DFT results

When monoclinic Al₂ZnS₄ in Pc, no. 7 is calculated with HSE06, the calculated minimum vertical gap between the valence and conduction bands is 4.48 eV. When tetragonal Ir₇OsCoRe in P4/nmm, no. 129 is calculated with r2SCAN, the cell volume per atom is 14.0 A^3/atom. We ran PBE on tetragonal VFeKO₄ in I4̄, no. 82 and found that its theoretical density is 2.70 g cm⁻³, its energy relative to the most stable decomposition products is 30 meV atom⁻¹, its cohesion energy is 5.36 eV/atom and its density of states at the Fermi level is 0.56 per eV per atom. We ran r2SCAN on BaZrF6 in R-3 and found that its theoretical density is 4.78 g cm⁻³, its energy relative to the most stable decomposition products is 37 meV atom⁻¹ and its cohesion energy is 5.76 eV/atom. We ran r²SCAN+U on monoclinic CrFe₃O₆ in C2/m, no. 12 and found that its theoretical density is 4.79 g cm⁻³ and its energy relative to the most stable decomposition products is 47 meV atom⁻¹. In experiments on AlBO3 (R-3c), the bulk modulus is 207.2 GPa (synchrotron powder XRD in a diamond anvil cell at room temperature). We ran PET-OMAD, Reuss's bound at 300 K (on a structure that the potential relaxed and DFT didn't) on calcite-type AlBO3 in R-3c and found that its Reuss-averaged bulk modulus BR at room temperature (ML potential) is 201 GPa. We ran r²SCAN+rVV10 with independent particles and HSE06's gap, at long wavelengths on rhombohedral Lu₂LiRbS₄ in R3̄m, no. 166 (gap: HSE06, wavelength: 589, thickness: 500) and found that its zero-frequency IPA refractive index n(0) is 2.25 and its IPA birefringence Δn(0) in the static limit is 0.083. We ran r2SCAN on orthorhombic CoNbSi in Pnma, no. 62 and found that its shear modulus is 141 GPa and its elastic modulus is 352 GPa. We ran r²SCAN+U on TlCrCl3 in I4/mcm and found that its formation enthalpy is -1.29 eV/atom. We ran diffusion Monte Carlo on cohesion (with LDA's fixed nodes, against r²SCAN) on orthorhombic SeOF₂ in Ama2, no. 40 and found that its DMC correction to E_coh is -0.06 eV/atom. We ran PBE on LaMgSnH in P-6m2 and found that its calculated Eg is 0.14 eV. We ran HSE06 on triclinic TaHfLuO₆ in P1̄, no. 2 and found that its cell volume per atom is 11.7 A^3/atom. We ran r2SCAN on BeP2O6 in P6222 and found that its ion-clamped dielectric constant (r²SCAN) is 1.65. We ran r2SCAN on orthorhombic CaLiSb in Pnma, no. 62 and found that its net magnetization is 0.00 Bohr magnetons per atom. When orthorhombic Al₄FeMo in F222, no. 22 is calculated with r2SCAN, the net magnetization is 0.33 Bohr magnetons per atom. In the lab, Cu5CsS3 (Pmma) shows a volume of 18.95 Å³/atom (diffraction). When orthorhombic Cu₅CsS₃ in Pmma, no. 51 is calculated with r²SCAN+rVV10, the cell volume per atom is 18.2 A^3/atom.